| Compound | Symmetry | Case | Method | Result | experiment |
|---|---|---|---|---|---|
| InGaSb2 | P3m1 | - | DFT (LDA) | mean atomic volume 30.4 Å³/atom | - |
| Zr₃SiO₈ | Amm2, no. 38 | on the lattice of Zr3TiO8 | DFT-r2SCAN | calculated Eg (direct) 3.828 eV | - |
| L10 AuCu | P4/mmm, no. 123 | - | DFT-PBE | formation enthalpy -0.06 eV per atom | formation enthalpy -18 kJ/mol, or -0.0932 eV per atom (at 320 K, by liquid tin solution calorimetry) |
| HfZrSi₂O₈ | I4̄m2, no. 119 | -0.8% biaxial strain in the (001) plane | DFT-PBE | out-of-plane strain normal to (001) 0.529 % | - |
| Sr₂TiNbO₆ | P4/mmm, no. 123 | +0.8% uniaxial strain along [110] | DFT-r2SCAN | mean strain normal to the load axis -0.219 % | - |
| V₄AlC₃ MAX phase | P6₃/mmc, no. 194 | +4.5% biaxial strain in the (0001) plane, other dimensions held | DFT-PBEsol | density of states within about 0.4 eV of the Fermi energy 0.570 states/eV per atom | - |
| KCr3O8 | C2/m | spins alternating (010) planes | DFT-PBE | largest local magnetic moment (spin contribution) 2.412 μ_B; E − E(FM start) -2.79 meV per Cr atom | - |
| SiGe | Pmma, no. 51 | at 3 GPa | DFT-HSE06 | calculated bandgap 0.87 eV | Si0.5Ge0.5 (alloy, amorphous): optical gap 1.43 eV (film, hydrogenated a-Si,Ge:H, about 50 at.% Ge, magnetron sputtered, Tauc plot) |
| Ru₃Ga | I4/mmm, no. 139 | - | DFT (LDA) | mean atomic volume 13.3 Å³/atom | - |
| L11 CoPt | R3̄m, no. 166 | -4.5% uniaxial strain along [0001], other dimensions held | DFT-PBE | density of states within about 0.2 eV of the Fermi energy 1.040 states/eV per atom; average band velocity magnitude at EF 3.935 10⁵ m/s; spin polarization near the Fermi level -61.58 %; largest local magnetic moment (spin contribution) 1.831 μ_B | unstrained CoPt (CuAuI type, P4/mmm): ordered moment 1.6 μB (for Co, ordered) |
| PdPt₂Co₃O₆ | C2/m, no. 12 | at 4 GPa | DFT-r2SCAN | calculated bandgap 0.00 eV | - |
| YNbSi₂ | Pmc2₁, no. 26 | - | PET-OMAD-S (machine-learned potential) | formation enthalpy -0.70 eV per atom | - |
| HfTi2Nb3N6 | C2/m | -1% uniaxial strain along [001] | DFT-PBEsol | mean atomic volume 10.2 Å³/atom | - |
| cubic Laves phase ZrMn₂ | - | spins alternating (001) planes | DFT-r2SCAN | magnetic moment per atom 0.00 Bohr magnetons per atom | - |
| Al₃PAsSb | Cm, no. 8 | +4.5% biaxial strain in the (001) plane | PBE0 | calculated Eg (direct) 2.372 eV | - |
| rhombohedral MoS₂ | - | - | PBE+D3(BJ) | harmonic mean of the directional hole effective masses 0.686 mₑ | MoS2 (2H, P63/mmc): hole mass 0.8 m_e (in the basal plane, 20 K, ARPES) |
| MnP-type FeAs | Pnma | -1.2% biaxial strain in the (010) plane | MACE-MPA-0 (machine-learned potential) | mean atomic volume 13.0 Å³/atom | unstrained FeAs (Pnma): volume 13.81 Å³/atom (diffraction) |
| Ba₂TiZrO₆ | P4/mmm, no. 123 | -1% uniaxial strain along [100] | rigid-ion Morse (force field) | E_strained − E_unstrained 1.157 meV per atom; uniaxial stress σ (positive in tension) -2.691 GPa | - |
| Li3TlV2O6 | Pc | - | DFT-r2SCAN | magnetic moment per atom 0.17 Bohr magnetons per atom | - |
| ZnSnCu₂O₄ | I4mm, no. 107 | - | rev-vdW-DF2 | density of states within about 0.2 eV of the Fermi energy 0.303 states/eV per atom | - |
| HfWV₂Si₄ | Pm, no. 6 | - | PET-OMat-S (machine-learned potential) | modulus of rigidity (Hill average) 91.66 GPa; Young's modulus E in the Hill approximation 234.5 GPa; VRH Poisson's ratio 0.279; longitudinal wave velocity of the polycrystalline aggregate 6.034 km s⁻¹; transverse sound velocity vt of the polycrystalline aggregate 3.339 km s⁻¹; elastic Debye temperature θD 453.6 K | - |
| TaWMo | Fmm2 | - | DFT-PBE | density of states within about 0.2 eV of the Fermi energy 0.493 states/eV per atom; average band velocity magnitude at EF 7.450 10⁵ m/s | - |
| CuPt-ordered Ga₂PAs | - | +1.5% biaxial strain in the (11-20) plane | vdW-DF2 | mean atomic volume 24.9 Å³/atom | - |
| RbMnBi | P4/nmm, no. 129 | - | DFT-HSE06 | calculated bandgap 1.03 eV | - |